First-principles data

MnPd3In2 in P4/mmm, no. 123; r2SCAN meta-GGA; average partial charge on manganese by Bader partitioning 0.86 e; average partial charge on palladium by Bader partitioning -0.69 e; average partial charge on indium by Bader partitioning 0.61 e
BaAu4In4 in P42/nmc, no. 137; r2SCAN meta-GGA; average volume of barium atoms by Bader partitioning 29.2 Å3; average volume of gold atoms by Bader partitioning 27.2 Å3; average volume of indium atoms by Bader partitioning 20.9 Å3
Rb3NaU3S8 in R-3m; r²SCAN+rVV10; E_hull 27 meV per atom; cohesive energy per atom 4.79 eV per atom; density 4.78 g/cm^3; DFT+SOC formation energy -1.713 eV per atom
BaHoFe2O5 in Pmma, no. 51; HSE06 hybrid DFT (remark: 4f levels left out); computed band gap Eg 1.96 eV
La2TlGe2 in P4/mbm; r2SCAN meta-GGA; ratio of absorption cross-section to particle volume for a small sphere suspended in water at wavelengths of 400 to 700 nm 15 μm²/μm³; ratio of absorption cross-section to particle volume for a small sphere suspended in water at wavelengths of 700 to 1350 nm 4.8 μm²/μm³
Y3IrAu2 in P4/mmm, no. 123; r2SCAN meta-GGA; reflectance trough wavelength 490 nm; reflectivity at the dip wavelength 33 %
Zr5RuRh2 in Pbam; r2SCAN meta-GGA; number of 4d electrons per zirconium atom in filled states 3.0; occupied Zr 4d band centre relative to EF -2.24 eV; number of 4d electrons per ruthenium atom in filled states 7.4; occupied Ru 4d band centre relative to EF -2.74 eV; number of 4d electrons per rhodium atom in filled states 8.3; occupied Rh 4d band centre relative to EF -3.12 eV
SrCu6Sn2 in P4/mmm, no. 123, Mössbauer hyperfine parameters of 119Sn; r2SCAN meta-GGA; Sn Mössbauer isomer shift with respect to CaSnO3 or SnO2 1.83 mm/s; electric quadrupole splitting at the tin nucleus -0.89 mm/s; Vzz at the Sn nucleus 10.7 ×10²¹ V/m²; asymmetry parameter of the electric field gradient at Sn 0.00
Li2NpPuN4 in I-4m2, no. 119; r2SCAN meta-GGA; E_hull 0.0 meV per atom; cohesive energy per atom 4.98 eV per atom; density 8.80 g/cm^3; DFT+SOC formation energy -1.299 eV per atom
AlSBr in Pca21, no. 29; r²SCAN+rVV10; volume 26.3 Å3/atom
Na3Ca2EuBiSb2 in Amm2, no. 38; r²SCAN+rVV10; opposite-spin valence band edge below the VBM 0.65 eV; fully spin-polarised energy range at the bottom of the conduction band 0.25 eV
AlN; r2SCAN meta-GGA; shear modulus 133 GPa; modulus of elasticity 329 GPa; Poisson's ratio 0.24; density 3.27 g/cm^3; K 210 GPa; Ranganathan–Ostoja-Starzewski anisotropy index 0.03 [experimental value: shear modulus = 126 GPa (ceramic, hot-pressed), Young's modulus = 330 GPa (commercial ceramic), Poisson's ratio = 0.234 (polycrystal, ultrasonic), density = 3.2 g/cm³ (hexagonal), bulk modulus = 201 GPa (ceramic, hot pressed, 1% porosity)]
Li3Ni2RuO6 in C2/m, no. 12; r²SCAN+U; average volume of lithium atoms by Bader partitioning 3.0 Å3; average volume of nickel atoms by Bader partitioning 8.4 Å3; average volume of ruthenium atoms by Bader partitioning 9.6 Å3; average volume of oxygen atoms by Bader partitioning 12.2 Å3
C9H17B9FeO2 in P-1, no. 2; r²SCAN+rVV10; computed Eg^dir 2.65 eV
CmRuCu in Imma, no. 74; r2SCAN meta-GGA; total magnetic moment 0.00 μB per formula unit
LaCe2Pd4Ge2Si2 in Immm, no. 71; r2SCAN meta-GGA; number of 5d electrons per lanthanum atom in filled states 2.0; occupied La 5d band centre relative to EF -2.35 eV; number of 4f electrons per lanthanum atom in filled states 0.2; occupied La 4f band centre relative to EF -1.58 eV; number of 5d electrons per cerium atom in filled states 2.1; occupied Ce 5d band centre relative to EF -2.48 eV
SrP2TeO8 in P21/c, no. 14; r2SCAN meta-GGA; Vzz at the Sr nucleus -4.24 ×10²¹ V/m²; asymmetry parameter of the electric field gradient at Sr 0.96; magnitude of the Sr quadrupole coupling constant 31.2 MHz; highest Sr NQR frequency 4.80 MHz; Vzz at the Te nucleus -38.1 ×10²¹ V/m²; asymmetry parameter of the electric field gradient at Te 0.35
Cs3NdMo3O12 in Pnma; r2SCAN meta-GGA; valence-band separation Ev1 − Ev2 0.00 eV
Cr2FeIrN in Pmm2, no. 25; r2SCAN meta-GGA; shear modulus 109 GPa; modulus of elasticity 274 GPa; Poisson's ratio 0.26; density 10.4 g/cm^3; K 189 GPa; Ranganathan–Ostoja-Starzewski anisotropy index 0.13
Nb3V8Mo in P3m1, no. 156; r2SCAN meta-GGA; average partial charge on niobium by Bader partitioning 0.46 e; average partial charge on vanadium by Bader partitioning -0.11 e; average partial charge on molybdenum by Bader partitioning -0.54 e
Hf4AlGe in I422, no. 97; r2SCAN meta-GGA; imaginary dielectric function ε2 (interband only) at 3 eV 16; imaginary dielectric function ε2 (interband only) at 5 eV 7.5
Ti5Ta2Nb4 in C2/m; r2SCAN meta-GGA; average volume of titanium atoms by Bader partitioning 13.7 Å3; average volume of tantalum atoms by Bader partitioning 20.9 Å3; average volume of niobium atoms by Bader partitioning 21.2 Å3
Co2Rh2Pt in C2/m, no. 12; r2SCAN meta-GGA; average partial charge on cobalt by Bader partitioning 0.45 e; average partial charge on rhodium by Bader partitioning -0.16 e; average partial charge on platinum by Bader partitioning -0.58 e
Au3TaSe4 in P-43m, no. 215; r²SCAN+rVV10; C11 66.9 GPa; C12 19.0 GPa; C44 12.6 GPa